According to DFT (LDA), AlB2As3 (space group P-3m1) has a volume of 16 Å³/atom. According to DFT-PBE, Cr1 O6 W1 (space group P4/mmm) has a bulk modulus of 209 GPa. At the DFT-PBEsol level, Cu1 O1 S1 Sr1 (space group Pmmm) shows a lowest optical phonon at the zone centre (negative if imaginary) of -96.35 cm⁻¹. According to DFT-r2SCAN, Re3Ir (space group I4/mmm) (+1% biaxial strain in the (001) plane) has a volume of 15 Å³/atom. According to DFT (LDA), spinel CdIn2O4 (space group Fd-3m) (remark: doubtful) has a hole mass (harmonic mean over directions) of 3.211 m_e. According to DFT-PBE, Ho12 Mn2 Pb3 (space group I4/mmm) has a volume of 28 Å³/atom. At the PBE+D3 level, As7 Ga3 In4 (space group R3m) (lattice fixed to that of In4Ga3Sb7) shows a calculated band gap of 0.0 eV. According to PBE0@PBE, cubic K2SnCl6 (uniaxially strained by +2% along [111]) has a calculated smallest direct gap of 4.551 eV. At the DFT (LDA) level, K2 Nb1 O6 Ta1 (space group R3m) (biaxial ε_∥ = -1.5%, (11-20) plane) shows an energy relative to the unstrained cell of 7.775 meV/atom and a mean in-plane stress, positive in tension of -6.885 GPa. According to HSEsol, a sheet of Na1 Sb1 Se1 Te1 (-1.2% uniaxial strain along the shortest lattice vector) has a calculated band gap of 0.4 eV. According to DFT-PBEsol, Cd2BeSe3 (space group P3m1) has a hole mass (harmonic mean over directions) of 0.240 m_e, a shear modulus (Hill average) of 18.46 GPa, a Young's modulus (Hill average) of 49.91 GPa, an elastic constant C11 of 75.98 GPa and an elastic constant C12 of 39.97 GPa. Measurements on WS2 (R3m) find a volume of 17.74 Å³/atom (diffraction). At the PET-OMat-S+D3(BJ) (machine-learned potential) level, 3R-WS2 (space group R3m) shows a volume of 18 Å³/atom. According to DFT-PBE, O5 Ta2 (space group Pmmn) has a mean electron effective mass of 0.47 m_e. At the DFT-PBEsol level, Zr3Cu4Ga2 (space group P-62m) shows a volume of 16 Å³/atom. At the DFT-PBE level, Ni1 Pt1 Sn2 (space group P-3m1) shows a density of states within about 0.2 eV of the Fermi level of 0.457 states/eV per atom and a mean Fermi velocity of 7.962 10⁵ m/s. At the DFT (LDA) level, Re1 S2 Se2 Sn1 (space group P3m1) shows a formation energy of -0.2 eV/atom. According to RPBE, Nb1 O4 V1 (space group I41md) (nonmagnetic calculation) (remark: doubtful: it includes the strain energy of another functional's geometry) has an energy relative to the ferromagnetic start of 415.7 meV per V atom. At the GFN1-xTB (tight binding) level, Ge1 Si5 (space group P3m1) (biaxial ε_∥ = -2%, (0001) plane) shows a calculated smallest direct gap of 0.861 eV. At the PET-OMAD-S (machine-learned potential) level, CuAu-I AlGaAs2 shows a volume of 23 Å³/atom. At the PW91 level, a sheet of C1 Si1 Sn1 V1 (remark: not the ground state) shows a density of states within about 0.2 eV of the Fermi level of 0.799 states/eV per atom, a spin polarisation near the Fermi level of 12.74 % and a largest spin moment on one atom of 1.873 μB. At the DFT-PBE level, Cl7 Fe2 K3 (space group I4/mmm) shows a net magnetic moment of 0.7 μB/atom. At the PBE+D3(BJ) level, BiAsN2F2 (space group C2/c) (+4.5% shear strain between [001] and [010]) shows an energy relative to the unstrained cell of 1.422 meV/atom and a shear stress of 0.645 GPa. According to HSEsol, O6 Si2 Sn1 (space group C222) (lattice fixed to that of GeSi2O6) has a calculated smallest direct gap of 5.045 eV. Measurements on Si (Fd-3m) find a volume of 20.02 Å³/atom (300 K, diffraction). According to GFN1-xTB (tight binding), Si-XII has a volume of 20 Å³/atom. At the DFT (LDA) level, In3 Sb1 Te6 (space group R3m) shows a volume of 30 Å³/atom. At the DFT-r2SCAN level, C54 TiSi2 (space group Fddd) (biaxial ε_∥ = +1%, (001) plane) shows a density of states within about 0.2 eV of the Fermi level of 0.343 states/eV per atom. At the DFT-r2SCAN level, Ir3 O8 Ru1 (space group C2/m) ([001], [100] shear strain component = +4.5%) shows a mean distance to the nearest neighbour of 1.959 Å, a shortest distance from Ir to its first shell of neighbours of 1.929 Å and a longest distance from Ir to its first shell of neighbours of 2.023 Å. At the PBEsol+SOC level, Cu2ZrP2 (space group P-3m1) (-2.4% uniaxial strain along [0001]) shows a density of states within about 0.2 eV of the Fermi level of 0.133 states/eV per atom. According to PBE+D3(BJ), Ga1 In3 Se3 Te1 (space group Cm) (uniaxially strained by -1% along [001]) has a volume of 29 Å³/atom. At the PET-MAD-S 1.6 (machine-learned potential) level, As1 P3 Sn2 Zn2 (space group C2) shows a formation energy of -0.3 eV/atom. According to DFT-PBEsol, Al1 Bi2 O6 Sc1 (space group R-3) has a volume of 12 Å³/atom. According to DFT-PBEsol, Co1 Pt2 Ru1 Si4 (space group Pm) has a volume of 14 Å³/atom.